Simulation summary

| Compound | Space group | System | observed | Method | Calculated band gap [eV] |
|---|---|---|---|---|---|
| NaTlS | P3m1 | - | - | WC | 1.44 |
| CdO | P6₃/mmc | - | CdO (Fm-3m): optical gap = 2.5 eV (direct) | HSE12s | 1.38 |
| BaCaTe₂ | P6₃/mmc | - | - | r2SCAN | 1.71 |
| SnGe₃Si₆ | R3m | under biaxial strain of +2.4% in the (0001) plane | - | HSE06 | 0.61 |
| ZrNbRu₂ | P4/mmm | - | - | WC | 0.00 |
| CdBe₂STe₂ | C222 | - | - | rSCAN | 0.57 |
| HfTi₄S₁₀ | C2/m | under biaxial strain of +0.8% in the (001) plane | - | PBEsol0 | 1.41 |
| Ti₃Mn | Immm | at 6 gigapascals | - | HSE06 | 0.00 |
| TiPtSi | F4̄3m | at 12 gigapascals | - | r2SCAN | 1.13 |
| Ti₆Ga₂C | P4/mmm | uniaxial strain ε = -2% along [001] | - | LAK | 0.00 |
| Pt5AgP | P4/mmm | - | - | HSE06 | 0.00 |
| AgIn₃As₂S₂ | P4̄m2 | at 3 gigapascals | - | LDA | 0.00 |
| NiSn3Pb | C2221 | - | - | rev-vdW-DF2 | 0.00 |
| Al₂LaInSi | I4mm | - | - | PBEsol | 0.00 |
| RaAl₂H₆ | R3m | - | - | PBEsol | 1.75 |
| Ag₂ZnSiS₂Te₂ | C2 | - | - | mBJ | 1.59 |
| MnCoPtNi | Pmmm | +1.5% (001) biaxial strain, out-of-plane dimension fixed | - | MVS | 0.00 |
| Ca₃Sn₂PbTe₆ | C2/m | - | - | HSE06 | 0.75 |
| Zr3Au2Cd | P4/mmm | - | - | PBEsol | 0.00 |
| Hf3S5Se | R3 | - | Hf3S5Se (alloy, P-3m1): band gap = 1.73 eV (300 K, optical absorption edge) | optB88-vdW | 0.97 |
| Ag3Al | Cmmm | - | - | vdW-DF-cx | 0.00 |
| cubic double perovskite Sr₂AlNbO₆ | - | under biaxial strain of +0.5% in the (110) plane | - | DD-r2SCANH | 5.44 |
| 2H-SiGe | - | [112̄0], [0001] shear strain component = +2.4% | Si0.5Ge0.5 (alloy, amorphous): optical gap = 1.43 eV (film, hydrogenated a-Si,Ge:H, about 50 at.% Ge, magnetron sputtered, Tauc plot) | RS-DDH | 0.82 |
| Mg₂Hg₂ZnS₅ | R3m | under biaxial strain of -2.25% in the (112̄0) plane | - | rMGGAC | 1.53 |